{"formula": "tetragonal SnAl6ZnN8", "sg": "P-42m", "case": "Ga_Al (site 3 of 3), 1 of 12 replaced", "xc": "r2SCAN", "cell length a [angstrom]": 4.497, "unit cell dimension c [angstrom]": 8.868, "mean dopant-site bond length (CN = 4) [angstrom]": 1.957, "relative variation of the volume per atom [%]": 0.552}
{"formula": "cubic thallium hexachloroplatinate (Tl2PtCl6)", "sg": "Fm-3m", "case": "Ga_Pt, 1 of 4 replaced", "xc": "r2SCAN", "cell length a [angstrom]": 9.793, "mean dopant-site bond length (CN = 6) [angstrom]": 2.371, "relative variation of the volume per atom [%]": -1.564}
{"formula": "In4Ga4S3Se5", "sg": "P3m1", "xc": "rVV10", "cell length a [angstrom]": 3.908, "unit cell dimension c [angstrom]": 32.40}
{"formula": "orthorhombic Sr2OTe", "sg": "Cmcm", "xc": "HSE06", "cell length a [angstrom]": 4.256, "unit cell dimension b [angstrom]": 14.79, "unit cell dimension c [angstrom]": 7.234, "density [g/cm³]": 4.651, "average distance from each atom to its closest neighbor [angstrom]": 2.654, "shortest interatomic distance d_min [angstrom]": 2.396}
{"formula": "orthorhombic lithium permanganate (LiMnO4)", "sg": "Cmcm", "case": "Mg_Li, 1 of 8 replaced", "xc": "r2SCAN", "cell length a [angstrom]": 5.458, "unit cell dimension b [angstrom]": 8.274, "unit cell dimension c [angstrom]": 6.304, "mean dopant-site bond length (CN = 6) [angstrom]": 2.072, "relative variation of the volume per atom [%]": -0.195}
{"formula": "hexagonal BaLiSb", "sg": "P63/mmc", "case": "Zn_Li, 1 of 8 replaced", "xc": "r2SCAN", "cell length a [angstrom]": 4.878, "mean dopant-site bond length (CN = 3) [angstrom]": 2.792, "relative variation of the volume per atom [%]": -0.697}
{"formula": "AlB2", "sg": "P6/mmm", "case": "Zn substituting for Al, 1 in 8", "xc": "r2SCAN", "cell length a [angstrom]": 3.005, "unit cell dimension c [angstrom]": 3.258, "mean dopant-site bond length (CN = 12) [angstrom]": 2.399, "relative variation of the volume per atom [%]": 0.669}
{"formula": "ilmenite-type LiNbO3", "sg": "R-3", "case": "Se substituting for Li, 1 in 8", "xc": "r2SCAN", "cell length a [angstrom]": 5.274, "unit cell dimension c [angstrom]": 14.46, "mean dopant-site bond length (CN = 6) [angstrom]": 2.575, "relative variation of the volume per atom [%]": 4.217}
{"formula": "1T'-TaTe2", "sg": "C2/m", "case": "I substituting for Te (site 2 of 3), 1 in 18", "xc": "r²SCAN+D3(BJ)", "remark": "doubtful: the cells may differ in a second way, such as a distortion that only some of them made, so their differences needn't come from the stated change", "cell length a [angstrom]": 15.12, "unit cell dimension b [angstrom]": 3.667, "unit cell dimension c [angstrom]": 9.457, "relative variation of the volume per atom [%]": 1.921}
{"formula": "TaRu2In", "sg": "P4/mmm", "xc": "r2SCAN", "cell length a [angstrom]": 3.183, "unit cell dimension c [angstrom]": 6.349}
{"formula": "monoclinic In2Ba3Ge4", "sg": "C2/m", "case": "As_Ge (next to 3 In), 1 of 12 replaced", "xc": "r2SCAN", "cell length a [angstrom]": 13.35, "unit cell dimension b [angstrom]": 4.473, "unit cell dimension c [angstrom]": 9.445, "mean dopant-site bond length (CN = 3) [angstrom]": 2.884, "relative variation of the volume per atom [%]": -0.045}
{"formula": "monoclinic Cu2ScO4", "sg": "C2/c", "case": "La_Sc, 1 of 4 replaced", "xc": "r2SCAN", "cell length a [angstrom]": 7.688, "unit cell dimension b [angstrom]": 9.471, "unit cell dimension c [angstrom]": 5.502, "mean dopant-site bond length (CN = 8) [angstrom]": 2.485, "relative variation of the volume per atom [%]": 5.432}
{"formula": "LuFe2", "sg": "P63/mmc", "case": "Ti substituting for Lu, 8.33% Ti", "xc": "PBEsol", "remark": "doubtful", "cell length a [angstrom]": 4.930, "unit cell dimension c [angstrom]": 8.059, "mean dopant-site bond length (CN = 16) [angstrom]": 2.883, "relative variation of the volume per atom [%]": -1.185}
{"formula": "rhombohedral WMn3O6", "sg": "R3", "measured": "a = 5.323, c = 14.059 Å (Ni3TeO6-type, 290 K, hexagonal setting, combined synchrotron X-ray and neutron powder Rietveld refinement)", "xc": "HSE06", "cell length a [angstrom]": 5.314, "unit cell dimension c [angstrom]": 14.10}
{"formula": "orthorhombic TaCa2Na3O6", "sg": "Fddd", "measured": "a = 6.595, b = 9.493, c = 19.64 Å (298 K, diffraction, on the paper's own axes)", "xc": "HSE06", "cell length a [angstrom]": 6.586, "unit cell dimension b [angstrom]": 9.493, "unit cell dimension c [angstrom]": 19.61}
{"formula": "chromium gallium carbide MAX phase", "case": "Y_Cr, 1 of 16 replaced", "xc": "r2SCAN", "remark": "doubtful", "cell length a [angstrom]": 2.941, "unit cell dimension c [angstrom]": 12.76, "mean dopant-site bond length (CN = 3) [angstrom]": 2.312, "relative variation of the volume per atom [%]": 9.782}
{"formula": "rhombohedral Bi2PdSrO6", "sg": "R3", "case": "Pt_Pd, 1 of 4 replaced", "xc": "r2SCAN", "cell length a [angstrom]": 5.924, "mean dopant-site bond length (CN = 6) [angstrom]": 2.038}
{"formula": "lakargiite (calcium zirconate)", "case": "P_O (4-fold site), 1 of 24 replaced", "xc": "PBEsol", "cell length a [angstrom]": 5.716, "unit cell dimension b [angstrom]": 8.279, "unit cell dimension c [angstrom]": 5.592, "mean dopant-site bond length (CN = 4) [angstrom]": 2.601, "relative variation of the volume per atom [%]": 3.726}
{"formula": "ScCo4Au", "sg": "F-43m", "case": "Ga substituting for Au, 1 in 4", "xc": "r2SCAN", "cell length a [angstrom]": 6.818, "mean dopant-site bond length (CN = 16) [angstrom]": 2.843, "relative variation of the volume per atom [%]": -0.841}
{"formula": "tetragonal AlPdBaSi2", "sg": "I-4m2", "xc": "r2SCAN", "cell length a [angstrom]": 4.329, "unit cell dimension c [angstrom]": 10.74}
{"formula": "Ba2MgH6", "sg": "Fm-3m", "case": "Sb substituting for Mg, 1 in 8", "xc": "r2SCAN", "cell length a [angstrom]": 8.177, "mean dopant-site bond length (CN = 6) [angstrom]": 2.133, "relative variation of the volume per atom [%]": 3.223}
{"formula": "tetragonal ordered MgS0.2Te0.8", "sg": "I-4m2", "xc": "r2SCAN", "cell length a [angstrom]": 4.483, "unit cell dimension c [angstrom]": 31.05, "density [g/cm³]": 3.534, "average distance from each atom to its closest neighbor [angstrom]": 2.705, "shortest interatomic distance d_min [angstrom]": 2.526}
{"formula": "rutile GeO2", "sg": "P42/mnm", "case": "Cu substituting for Ge, 1 in 8", "xc": "r2SCAN", "cell length a [angstrom]": 4.435, "unit cell dimension c [angstrom]": 2.860, "mean dopant-site bond length (CN = 6) [angstrom]": 1.912, "relative variation of the volume per atom [%]": 0.765}
{"formula": "tetragonal Sc2Sr3O5Te", "sg": "P4/mmm", "xc": "r2SCAN", "cell length a [angstrom]": 4.131, "unit cell dimension c [angstrom]": 11.17}